First-principles data

Formula & Space group & Case & Theory & Result & experiment \\
\hline
monoclinic PtNiGeSi & Pm, #6 & - & DFT (PBEsol) & unit-cell edge length a 5.427 Å; b lattice parameter 3.535 Å; unit-cell parameter c 5.871 Å; mass density 10.45 g cm⁻³; avg. NN distance rNN 2.379 Å; lattice angle β of the conventional cell 90.69 deg & - \\
hexagonal Mn3Sn & P63/mmc, #194 & - & DFT (PBEsol) & unit-cell edge length a 5.366 Å; unit-cell parameter c 4.248 Å; mass density 8.888 g cm⁻³; avg. NN distance rNN 2.494 Å & - \\
In6GaAs7 & R3m & +0.5% biaxial strain in the (0001) plane & DFT (PBE) & unit-cell edge length a 4.357 Å; unit-cell parameter c 74.12 Å; mass density 5.245 g cm⁻³; avg. NN distance rNN 2.644 Å; d_min(As–first shell) 2.496 Å; distance from As to its farthest first-shell neighbor 2.686 Å & - \\
tetragonal Ca2NiO3F & P4/nmm, #129 & - & PBE+U & unit-cell edge length a 3.725 Å; unit-cell parameter c 12.48 Å & - \\
cubic tricobalt tetraoxide & - & - & DFT (PBEsol) & unit-cell edge length a 7.981 Å; mass density 6.292 g cm⁻³; avg. NN distance rNN 1.899 Å & a = 8.089 Å (powder X-ray diffraction), density 6.07 g/cm³ (cubic, 298 K) \\
monoclinic W3MoS2Te6 & Pm, #6 & -1% isotropic strain within the (001) plane & PBE+D3(BJ) & unit-cell edge length a 6.185 Å; b lattice parameter 3.331 Å; unit-cell parameter c 13.32 Å; mass density 8.944 g cm⁻³; avg. NN distance rNN 2.582 Å; d_min(Mo–first shell) 2.414 Å & - \\
rhombohedral LiScS2 & R-3m, #166 & - & DFT (PBEsol) & unit-cell edge length a 3.649 Å; unit-cell parameter c 17.99 Å; mass density 2.786 g cm⁻³; avg. NN distance rNN 2.573 Å & a = 3.687 Å (powder diffraction) \\
hexagonal InAlO3 & P63/mmc, #194 & uniaxially strained by -1% along [0001] & DFT (PBEsol) & unit-cell edge length a 3.266 Å; unit-cell parameter c 11.79 Å; mass density 5.789 g cm⁻³; avg. NN distance rNN 1.934 Å; d_min(In–first shell) 2.171 Å; distance from In to its farthest first-shell neighbor 2.171 Å & - \\
boron nitride & - & two-dimensional crystal & DFT (r2SCAN) & unit-cell edge length a 2.502 Å; avg. NN distance rNN 1.444 Å; vertical distance between the top and bottom atoms 0.000 Å & - \\
rhombohedral TiTaC2 & R-3m, #166 & uniaxially strained by +1% along [0001] & DFT (PBEsol) & unit-cell edge length a 3.090 Å; unit-cell parameter c 15.27 Å; mass density 9.978 g cm⁻³; avg. NN distance rNN 2.185 Å; d_min(Ta–first shell) 2.204 Å; distance from Ta to its farthest first-shell neighbor 2.204 Å & - \\
trigonal W2Mo2S3Se5 & P3m1, #156 & -0.8% isotropic strain within the (0001) plane & PBE+D3(BJ) & unit-cell edge length a 3.205 Å; unit-cell parameter c 25.06 Å; mass density 7.825 g cm⁻³; avg. NN distance rNN 2.465 Å; d_min(W–first shell) 2.410 Å; distance from W to its farthest first-shell neighbor 2.531 Å & - \\
Ga & Cmce & - & DFT (PBEsol) & unit-cell edge length a 4.498 Å; unit-cell parameter c 4.512 Å; mass density 5.970 g cm⁻³; avg. NN distance rNN 2.495 Å; d_min(Ga–first shell) 2.495 Å; distance from Ga to its farthest first-shell neighbor 2.772 Å & a = 4.523, b = 7.661, c = 4.524 Å (diffraction, on the paper's own axes), density 5.9 g/cm³ (orthorhombic, 293 K) \\